Q: What does MS2 give for cubic GeTe (Fm-3m)?
A: The volume is 25.5 Å³ per atom.
Experiment gives it a volume of 27.27 Å³/atom (diffraction).

Q: What does EAM (force field) give for CoFe (P-6m2)?
A: The volume is 11.3 Å³ per atom.
In experiments on CoFe (Pm-3m), the volume is 11.66 Å³/atom (diffraction).

Task: estimate the DFT (LDA) result for Al<sub>2</sub>F<sub>9</sub>Ga (P-3m1).
Answer: volume 11.9 Å³ per atom

Q: What does DFT-PBE give for GeNiRuSi (P2<sub>1</sub>/m)?
A: The volume is 13.9 Å³ per atom.

Task: estimate the PBE+D3(BJ) result for MoReS<sub>7</sub>SeW<sub>2</sub> (Pm).
Answer: volume 17.6 Å³ per atom

Task: estimate the PBE+D3(BJ) result for AlIn₃Sb₂Bi₂ (Fmm2, #42).
Answer: volume 27.8 Å³ per atom

Q: What does DFT-PBEsol give for CoMnNiPd (Pmm2)?
A: The volume is 12.2 Å³ per atom.

Q: What does PBE+D3(BJ) give for LiS (P6<sub>3</sub>/mmc)?
A: The volume is 15.5 Å³ per atom.

Q: What does DFT-PBEsol give for WCrSi4 (C2/m)?
A: The volume is 12.6 Å³ per atom.

Q: What does PET-OMat-S+D3(BJ) (machine-learned potential) give for InGa3Se2S2 (P3m1)?
A: The volume is 24.2 Å³ per atom.

Q: What does SevenNet-0 (machine-learned potential) give for AlNiZr (P-62m)?
A: The volume is 16.1 Å³ per atom.

Q: What does PET-OMat-S+D3(BJ) (machine-learned potential) give for CdGa<sub>2</sub>Se<sub>4</sub> (C2)?
A: The volume is 25.6 Å³ per atom.
When CdGa2Se4 (I-4) is measured, the volume is 25.28 Å³/atom (diffraction).

Q: What does PBE+D3(BJ) give for HfTiBrCl7 (P1)?
A: The volume is 26.6 Å³ per atom.

Task: estimate the PET-OMat-S+D3(BJ) (machine-learned potential) result for Pt<sub>3</sub>S<sub>8</sub>Sn (P-3m1).
Answer: volume 18.6 Å³ per atom

Task: estimate the PET-OMat-S (machine-learned potential) result for BiRuO3 (R3c).
Answer: volume 12.4 Å³ per atom

Q: What does PET-OMat-S (machine-learned potential) give for trigonal Te (P3221) (remark: doubtful: it relaxed to a cell whose proportions differ from the given one's by over 8%)?
A: The volume is 35.2 Å³ per atom.
In the lab, it shows a volume of 33.99 Å³/atom (diffraction).

Q: What does r2SCAN+D3(BJ) give for In2AlGaTe4 (P3m1)?
A: The volume is 33.3 Å³ per atom.

Task: estimate the PBE+D3(BJ) result for zinc-blende BN.
Answer: volume 5.9 Å³ per atom
As measured, it has a volume of 5.91 Å³/atom (diffraction).

Q: What does PET-OMat-S (machine-learned potential) give for Co<sub>3</sub>GeNiSi<sub>3</sub> (Pm)?
A: The volume is 12.2 Å³ per atom.

Task: estimate the PET-OMAD-S (machine-learned potential) result for Ag2AlGaTe4 (I-4).
Answer: volume 30.0 Å³ per atom

Task: estimate the PET-OMat-S (machine-learned potential) result for Cl<sub>6</sub>CsPbRbSn (P2/m).
Answer: volume 35.3 Å³ per atom

Task: estimate the PET-OMat-S+D3(BJ) (machine-learned potential) result for LiScSeTe (R3m).
Answer: volume 27.5 Å³ per atom

Task: estimate the PET-OMAD-S (machine-learned potential) result for Al<sub>2</sub>As<sub>3</sub>Ga (Cmc2<sub>1</sub>).
Answer: volume 22.9 Å³ per atom

Task: estimate the PBE+D3(BJ) result for S<sub>2</sub>Ti (P-3m1).
Answer: volume 17.9 Å³ per atom
When it is measured, the volume is 18.96 Å³/atom (diffraction).

Task: estimate the DFT-PBE result for Pt (Fm-3m).
Answer: volume 15.6 Å³ per atom
Experiment gives it a volume of 15.09 Å³/atom (diffraction).

Task: estimate the DFT-PBEsol result for Ba<sub>2</sub>CsKNa<sub>8</sub> (P3m1).
Answer: volume 46.2 Å³ per atom

Task: estimate the DFT-PBE result for Cd<sub>3</sub>In (Pm-3m).
Answer: volume 24.1 Å³ per atom

Q: What does GFN1-xTB (tight binding) give for Al<sub>3</sub>As<sub>8</sub>Ga<sub>4</sub>In (R3m)?
A: The volume is 23.2 Å³ per atom.

Q: What does DFT-PBEsol give for MoW (Pmmm)?
A: The volume is 15.5 Å³ per atom.

Q: What does DFT-PBE give for Mg3ZnSn2O8 (R-3m)?
A: The volume is 11.7 Å³ per atom.

Task: estimate the DFT-PBEsol result for face-centered cubic Pb.
Answer: volume 30.3 Å³ per atom
Experimentally, Pb (Fm-3m) has a volume of 30.33 Å³/atom (diffraction).

Task: estimate the MACE-MPA-0 (machine-learned potential) result for Ge<sub>4</sub>NbRe (C2/m).
Answer: volume 15.6 Å³ per atom